DFT results

With r²SCAN, we obtain for Pt4Se3S (I-42m) a bulk modulus B0 of 124 GPa.
With MACE-MPA-0 (machine-learned potential), we obtain for spinel CdIn2O4 (Fd-3m) ((111) in-plane biaxial strain of -2.4%) a lowest optical phonon frequency at Γ (imaginary shown as negative) of 69.87 cm⁻¹.
With SevenNet-l3i5 (machine-learned potential), we obtain for LaNi2Mg (R-3m) a G_VRH of 23.52 GPa, a Young's modulus (Voigt–Reuss–Hill average) of 62.14 GPa, a second-order elastic constant C11 of 112.5 GPa, a second-order elastic constant C12 of 68.82 GPa, a second-order elastic constant C13 of 31.19 GPa and a second-order elastic constant C33 of 68.05 GPa.
With PBEsol, we obtain for La2CoSn (R3m) (+0.8% biaxial strain in the (11-20) plane) a calculated energy band gap of 0.00 eV.
Calculations on Cu3PTe4 (P-43m) with r²SCAN yield a density of 5.909 g/cm3, an avg. NN distance rNN of 2.547 Å, a length of lattice vector a of 5.903 Å and an average distance from the Te site to its 4 nearest neighbors of 2.557 Å.
Calculations on HfTiGa2 (P4/mmm) with PBEsol yield an atomic volume of 16.4 Å3/atom.
With PET-MAD-S 1.6 (machine-learned potential), we obtain for Cd2HgZnS4 (R3m) a G_VRH of 16.98 GPa, a Young's modulus (Voigt–Reuss–Hill average) of 46.63 GPa, a second-order elastic constant C11 of 85.30 GPa, a second-order elastic constant C12 of 47.31 GPa, a second-order elastic constant C13 of 44.97 GPa and a second-order elastic constant C33 of 107.0 GPa.
With HSE06+D3, we obtain for AsSeCl (P3m1) (at 3 GPa) a calculated minimum direct band gap of 1.579 eV.
With r²SCAN, we obtain for Al3P2Sb (I-4m2) a length of lattice vector a of 4.034 Å, a unit-cell edge length c of 17.11 Å, a density of 3.158 g/cm3, an avg. NN distance rNN of 2.439 Å, a shortest Al–neighbor distance in the first coordination shell of 2.405 Å and a longest Al–X distance (X = first-shell neighbor) of 2.607 Å.
Calculations on Sc4Al3N7 (R3m) with PET-OMat-S (machine-learned potential) yield a formation enthalpy of -1.60 eV per atom.
With PBEsol, we obtain for TiAu5 (P-62m) a room-temperature resistivity of 23.5 uOhm cm.
With EAM (force field), we obtain for WMoPt2 (P4/mmm) a lowest optical phonon frequency at Γ (imaginary shown as negative) of 64.94 cm⁻¹.
Calculations on CsHTe3 (P21) with WC yield an atomic volume of 36.2 Å3/atom.
With PBEsol, we obtain for Y2RuNiZn (Imm2) (-1% biaxial strain in the (001) plane) an atomic volume of 18.4 Å3/atom.
With WC, we obtain for MgZrAuAg (F-43m) a lowest optical phonon frequency at Γ (imaginary shown as negative) of 97.22 cm⁻¹.
With SCAN+rVV10, we obtain for Cs2InAs (Amm2) a hole eff. mass (directional harmonic avg.) of 1.322 m0.
In the lab, LaN (Fm-3m) shows a volume of 18.50 Å³/atom (diffraction). With PBEsol, we obtain for LaN (I-43m) an atomic volume of 27.7 Å3/atom.
With BEEF-vdW, we obtain for CdNbAu2 (P4/mmm) a θD from elastic constants of 209.8 K.
Calculations on Sc6Co3InGa2 (Cmmm) with PBEsol yield a calculated energy band gap of 0.00 eV.
With PBEsol, we obtain for CsRb2InCl6 (R3) a formation enthalpy of -1.71 eV per atom.
Calculations on BaLa2Hg3 (P4/mmm) (at the lattice parameters of CaLa2Hg3) with LDA yield an electronic density of states near the Fermi level (within about 0.2 eV) of 0.982 states/eV per atom.
With optB86b-vdW, we obtain for TaIn3 (I4/mmm) a formation enthalpy of 0.24 eV per atom.
Calculations on Zr2N2O (I4/mmm) with LDA yield a calculated energy band gap of 1.53 eV.
Calculations on RbLi2As (R-3m) with PBEsol on HSE06 bands with spin–orbit coupling yield an isotropically averaged electron mobility μe at 300 K of 127.0 cm2/V·s, an in-plane (basal) electron mobility at 300 K of 112.1 cm2/V·s, a 300 K electron mobility along the crystallographic c-axis of 156.6 cm2/V·s, a hole mobility μh at 300 K (averaged over directions) of 27.79 cm2/V·s, a basal-plane μp at 300 K of 39.82 cm2/V·s and a c-axis μp at 300 K of 3.727 cm2/V·s.